First-principles data

Q: What does LDA give for Cr5Mn in Cmmm?
A: The DOS within ~0.4 eV of E_F is 1.098 states/eV per atom.

Task: estimate the optPBE-vdW result for a two-dimensional (2D) nanosheet of Cu2MoSe4 in P-42m (1 layer).
Answer: IP 5.38 eV

Q: What does MS0 give for Nb-site Mo (MoNb) in RbB2NbO6 in Pmn21 (1 in 4)?
A: The total spin moment m_s of the cell is 0.999 Bohr magnetons and the largest local magnetic moment (spin contribution) is 0.844 Bohr magnetons.

Task: estimate the r²SCAN result for Cu3AgIn3Sn in Pmm2.
Answer: cell length a 3.502 angstrom, lattice parameter b 4.211 angstrom, c-axis lattice parameter 10.08 angstrom, density ρ 8.511 g/cm^3, average nearest-neighbor distance 2.663 angstrom and mean Cu–neighbor distance (9 nearest neighbors) 2.770 angstrom

Q: What does r²SCAN give for As-site P (PAs) (site 2 of 2) in In7As4Sb3 in R3 (1 in 8)?
A: The substitutional energy is 0.10 eV.

Q: What does GGA-PBEsol give for SrCaMgAsSb in Cmc21?
A: The min. optical phonon freq. at Γ (imag. as negative) is 56.28 cm^-1.

Q: What does r²SCAN+rVV10 give for Ba2YS3 in P-3m1?
A: The formation enthalpy is -2.43 eV/atom.

Task: estimate the HSE result for the CoNi4Cu (1 0 1) surface in P4/mmm (7.2 Å film).
Answer: theoretical energy gap 0.00 eV

Q: What does LAK give for FeSi-type RuSi?
A: The theoretical widest DOS gap near the Fermi level E_F is 0.398 eV and the theoretical ε(lowest unoccupied) − ε(highest occupied) is 0.398 eV.
In the lab, RuSi (P213) shows a band gap of 0.31 eV (activated resistivity).

Task: estimate the HSE result for As-site Si (SiAs) (site 1 of 4) in Ga2AlAs2Sb in P3m1 (1 in 12).
Answer: substitutional energy 1.57 eV

Q: What does GGA-PBEsol give for the CrRu2 (0 0 1) surface in C2/m (6.0 Å film)?
A: The theoretical energy gap is 0.00 eV.

Q: What does GGA-PBEsol give for the (101) surface of RuRh4Al5 in P4/mmm (11.7 Å film)?
A: The surface formation energy is 2.97 J m-2.

Q: What does r²SCAN give for Ba3RuFe2O9 in P-3m1?
A: The DOS within ~0.4 eV of E_F is 0.198 states/eV per atom, the spin polarisation of the electronic states near the Fermi level is 40.78 % and the largest local magnetic moment (spin contribution) is 3.678 Bohr magnetons.

Q: What does PBEsol+SOC give for Al-site Nb (NbAl) in Pt3Al in I4/mcm (25% Nb)?
A: The DOS within ~0.4 eV of E_F is 0.458 states/eV per atom.

Task: estimate the TASK result for the (110) surface of SnSiGe2 in Imm2 (3.9 Å film, hydrogen-capped).
Answer: electron affinity χ 2.20 eV

Q: What does PET-OMat-S (machine-learned potential) give for FeCo7 in P-6m2 (remark: without LO-TO splitting)?
A: The top zone-centre optical mode is 269 cm^-1.

Task: estimate the AM05 result for Ge-site B (BGe) in In2Ge2O7 in Fd-3m (1 in 8).
Answer: total spin moment m_s of the cell 0.999 Bohr magnetons and largest local magnetic moment (spin contribution) 0.311 Bohr magnetons

Task: estimate the HISS result for LaRh2CoGa4 in R-3m.
Answer: DOS within ~0.2 eV of E_F 0.274 states/eV per atom

Task: estimate the vdW-DF2 result for a neutral missing Cr atom (VCr) in a sheet of Cu2CrS4 (28-atom cell).
Answer: electron affinity χ 5.76 eV

Task: estimate the r²SCAN result for Ca9Te2SeC9 in P-62m.
Answer: mean atomic volume 20.1 Å3/atom

Task: estimate the GGA-PBEsol result for a neutral Mg antisite on the Ta site (MgTa) in Mg4Ta3MnN8 in R-3m (32-atom cell, from the pure elements).
Answer: formation energy E_f 0.79 eV

Task: estimate the HSE result for the VHf3NbC5 (0 1 0) surface in Imm2 (4.5 Å film) (remark: doubtful).
Answer: DOS within ~0.2 eV of E_F 0.337 states/eV per atom

Q: What does GGA-PBEsol give for a neutral H interstitial in Nb10Ge7 in P-31m (34-atom cell, Nb-rich)?
A: The formation energy E_f is -0.34 eV.

Q: What does GGA-PBEsol give for a neutral In-on-Ag antisite (5-fold site) in La2Ag3Zn4In in P-4m2 (30-atom cell, from the pure elements)?
A: The formation energy E_f is -0.29 eV.

Task: estimate the BEEF-vdW result for the Zr2Nb2Pd (1 0 1) surface in I4/mmm (6.5 Å film) (remark: doubtful: it includes the strain energy of another functional's geometry).
Answer: surface formation energy 2.24 J m-2

Q: What does HSEsol give for a two-dimensional (2D) nanosheet of H3OBr in R3m (3 layers) (remark: doubtful)?
A: The IP is 8.45 eV.

Q: What does r²SCAN give for Au substituting for Pd (site 2 of 3) in La2Pd4BiSb3 in P-4m2 (1 in 16)?
A: The substitutional energy is 0.69 eV.

Task: estimate the r²SCAN result for Ti-site Mn (MnTi) (site 1 of 2) in Ta3NbTi2C6 in P3m1 (1 in 8).
Answer: DOS within ~0.4 eV of E_F 0.333 states/eV per atom, spin polarisation of the electronic states near the Fermi level 2.93 %, total spin moment m_s of the cell 2.411 Bohr magnetons and largest local magnetic moment (spin contribution) 2.725 Bohr magnetons

Task: estimate the r²SCAN result for Pd substituting for Sn in kesterite Cu2ZnSnSe4 in I-4 (1 in 4).
Answer: substitutional energy 1.30 eV

Task: estimate the GGA-PBEsol result for vanadium-site Au (Au_V) in Mg3V2O8 in Cmce (1 in 4) (remark: doubtful: the moment doesn't fit the electron count, so bands are partly filled on this k-mesh).
Answer: theoretical widest DOS gap near the Fermi level E_F 1.531 eV and theoretical ε(lowest unoccupied) − ε(highest occupied) 0.000 eV
Experiment gives undoped Mg3V2O8 (Cmce) an optical gap of 3.85 eV (fundamental absorption boundary, optical absorption).

Q: What does r²SCAN give for Ge-site Zn (ZnGe) in Co5Ge3 in P63/mcm (1 in 12)?
A: The substitutional energy is -0.21 eV.

Task: estimate the PET-OMAD-S (machine-learned potential) result for Y-site La (LaY) (8-fold site) in Y3Pd2Ga in P4/mmm (1 in 12).
Answer: substitutional energy 0.28 eV